First-principles data

1. RbYbSe2 (space group R-3m, No. 166), -0.5% isotropic strain within the (0001) plane: HSE (remark: doubtful: two programs disagree under PBEsol) a-axis lattice constant 4.129 angstrom, lattice parameter c 23.88 angstrom, average nearest-neighbor distance 2.980 angstrom, minimum first-shell distance around Se 2.835 angstrom, d_max from Se to its first coordination shell 2.835 angstrom, strain along the (0001) plane normal 0.297 % [measured: unstrained RbYbSe2 (R-3m): a = 4.137, c = 23.643 Å (single crystal, 200 K, single-crystal X-ray diffraction)]
2. Co2Pt2Ni3Al7 (space group P4/mmm, No. 123), -2% isotropic strain within the (001) plane: GGA-PBEsol a-axis lattice constant 2.794 angstrom, lattice parameter c 21.89 angstrom, mass density 8.480 g/cm³, average nearest-neighbor distance 2.490 angstrom, minimum first-shell distance around Co 2.443 angstrom, d_max from Co to its first coordination shell 2.461 angstrom
3. SbN9 (space group R-3, No. 148): HSE06+D3 a-axis lattice constant 7.204 angstrom, lattice parameter c 20.13 angstrom, mass density 2.730 g/cm³, average nearest-neighbor distance 1.260 angstrom
4. Hf2ReS3Se3 (space group Cm), -0.5% biaxial strain in the (001) plane: r2SCAN+D3(BJ) a-axis lattice constant 12.81 angstrom, b-axis length 3.406 angstrom, lattice parameter c 10.23 angstrom, mass density 7.497 g/cm³, average nearest-neighbor distance 2.512 angstrom, minimum first-shell distance around S 2.419 angstrom
5. Cs2NaNbOF5 (space group I4mm): r²SCAN a-axis lattice constant 6.312 angstrom, lattice parameter c 8.730 angstrom, mass density 4.705 g/cm³, average nearest-neighbor distance 2.262 angstrom, minimum first-shell distance around O 1.776 angstrom, d_max from O to its first coordination shell 1.776 angstrom
6. Mg2Zn3S2Se3 (space group Imm2, No. 44): HSE a-axis lattice constant 4.010 angstrom, b-axis length 4.020 angstrom, lattice parameter c 28.54 angstrom, mass density 3.941 g/cm³, average nearest-neighbor distance 2.447 angstrom, minimum first-shell distance around Mg 2.453 angstrom
7. Hf2PtGe (space group P2_1/m, No. 11), +1.5% isotropic strain within the (001) plane: r²SCAN a-axis lattice constant 5.488 angstrom, b-axis length 3.901 angstrom, lattice parameter c 7.601 angstrom, mass density 13.57 g/cm³, average nearest-neighbor distance 2.692 angstrom, minimum first-shell distance around Ge 2.636 angstrom
8. Ga7P4Sb3 (space group R3m, No. 160), +1.5% isotropic strain within the (11-20) plane: r²SCAN a-axis lattice constant 4.101 angstrom, lattice parameter c 70.91 angstrom, mass density 4.770 g/cm³, average nearest-neighbor distance 2.447 angstrom, minimum first-shell distance around Sb 2.569 angstrom, d_max from Sb to its first coordination shell 2.692 angstrom
9. In2Ga3As5 (space group Imm2, No. 44), +3% isotropic strain within the (001) plane: r²SCAN a-axis lattice constant 4.251 angstrom, b-axis length 21.34 angstrom, lattice parameter c 5.660 angstrom, mass density 5.260 g/cm³, average nearest-neighbor distance 2.510 angstrom, minimum first-shell distance around As 2.480 angstrom
10. Pd4Cu3Ga (space group Fmmm, No. 69): GGA-PBEsol a-axis lattice constant 5.964 angstrom, b-axis length 5.970 angstrom, lattice parameter c 11.86 angstrom, mass density 10.79 g/cm³, average nearest-neighbor distance 2.570 angstrom
11. LaZr2Sn (space group Cmcm): r²SCAN a-axis lattice constant 4.501 angstrom, b-axis length 22.16 angstrom, lattice parameter c 4.512 angstrom, mass density 6.494 g/cm³, average nearest-neighbor distance 3.190 angstrom
12. Mg4PdAu2 (space group R-3m, No. 166): r²SCAN a-axis lattice constant 4.526 angstrom, lattice parameter c 22.00 angstrom, mass density 7.627 g/cm³, average nearest-neighbor distance 2.750 angstrom